DFT results

Compound, Symmetry, System, Functional, Remark, G0W0-corrected r2SCAN minimum direct band gap [eV], G₀W₀/r²SCAN gap difference Eg(direct) − Eg(fundamental) [eV], measured
orthorhombic disilicon dinitride oxide, "Cmc21, orthorhombic", -, G0W0@r2SCAN, -, 7.63, 0.00, -
orthorhombic K4MgZnO4, "I222, orthorhombic", -, G0W0@r2SCAN, -, 5.11, 0.08, -
orthorhombic KRa2LaO4, "Cmmm, orthorhombic", -, G0W0@r2SCAN, -, 4.45, 0.12, -
monoclinic Na3Y(BO3)2, "P21/c, monoclinic", -, G0W0@r2SCAN, -, 6.69, 0.00, -
vacancy-ordered double perovskite rubidium hexaiodoplatinate, -, -, G0W0@r2SCAN, -, 1.76, 0.00, optical gap = 1.33 eV (powder)
BaSi6ON8, Imm2, -, G0W0@r2SCAN, -, 6.52, 0.09, -
monoclinic K2TiS3, "C2/c, monoclinic", -, G0W0@r2SCAN, -, 2.60, 0.00, -
AgCN, R3m, start: r²SCAN, G0W0@r2SCAN, -, 5.91, 0.41, -
rhombohedral SbPSe3, "R3m, rhombohedral", start: r²SCAN, G0W0@r2SCAN, -, 0.71, 0.00, -
tetragonal HgGaBSe4, "I-4, tetragonal", -, G0W0@r2SCAN, -, 2.21, 0.03, -
orthorhombic Ho2ScTaO7, "Imma, orthorhombic", -, G0W0@r2SCAN, 4f levels left out, 4.98, 0.02, -
LaAlO3, I4/mcm, -, G0W0@r2SCAN, -, 5.49, 0.02, "LaAlO3 (perovskite, R-3c): band gap = 5.6 eV"